Computed values

Within DFT-HSE06, a 2D sheet of GeSb2Se2Te2 (space group R3m) (1L nanosheet) is found to have a theoretical smallest direct gap of 0.813 eV.
The (110) facet of FeCoNi2 (space group Pmmm) (4.0-Å-thick slab) was studied in DFT-PBEsol, where its net moment equals 1.45 μB per atom.
Within DFT-PBEsol, the (110) surface of TiGeSi (space group Fdd2) (6.4 Å film) is found to have a mean distance to the nearest neighbour of 2.557 Å, a distance between the film's outermost nuclei of 4.393 Å and a shortest distance between two atoms of 2.499 Å.
Within PBE+D3, B-site C (next to 5 B and 1 P) in boron subphosphide (space group R-3m) (1 out of 24) (remark: doubtful: it includes the strain energy of another functional's geometry) is found to have a substitution energy of 2.94 eV.
The (100) facet of perovskite barium zirconium sulfide (space group Pnma) (10.6-Å-thick slab) was studied in DFT-PBEsol, where its surface energy equals 0.61 J/m².
Ga-site Cd in Zr3Nb2Ga3 (space group P63/mcm) (1 out of 12) was studied in r²SCAN+rVV10, where its density of states within about 0.4 eV of the Fermi level equals 0.625 states/eV per atom.
Within r²SCAN+rVV10, a sheet of α-PbO (space group P4/nmm) (1 layer) (remark: doubtful: it includes the strain energy of another functional's geometry) is found to have an energy of formation of -1.27 eV per atom.
Within DFT (LDA), the (010) surface of BiSeI (space group Pnma) (4.2 Å film) is found to have a theoretical band gap of 1.94 eV. In experiments on bulk BiSeI (Pnma), the band gap is 1.29 eV (powder, diffuse reflectance).
SiO2 (space group Cc) was studied in DFT-PBE, where its shortest distance between two atoms equals 1.619 Å.
Hf3Nb5C8 (space group Amm2) was studied in DFT-PBE (remark: doubtful), where its density of states within about 0.4 eV of the Fermi level equals 0.320 states/eV per atom.
Zn4TeS2Se (space group Pm) was studied in PET-OMAD-S (machine-learned potential), where its transverse speed of sound in a polycrystal equals 2.340 km/s and its elastic Debye temperature equals 277.6 K.
Bi2CdS4 (space group I-42d) was studied in PET-OMAD-S (machine-learned potential), where its volume equals 25.7 Å³ per atom.
Within HSE06@PBE, the (010) surface of In2GaAlN4 (space group Cm) (8.4 Å film) is found to have a theoretical smallest direct gap of 1.819 eV.
The (100) facet of PtNi2 (space group Immm) (6.7-Å-thick slab) was studied in DFT-PBE, where its density of states within about 0.2 eV of the Fermi level equals 1.592 states/eV per atom, its spin polarisation near the Fermi level equals -70.48 % and its largest spin moment on one atom equals 0.837 μB.
The (010) facet of ordered Ga0.25Al0.75As (space group Cm) (9.9-Å-thick slab) was studied in DFT-r2SCAN, where its ionization potential equals 5.64 eV.
Within DFT-PBEsol, AuCu3-type ScPd3 is found to have a lattice constant a of 3.943 Å. Experiment gives ScPd3 (Pm-3m) a = 3.982 Å (diffraction).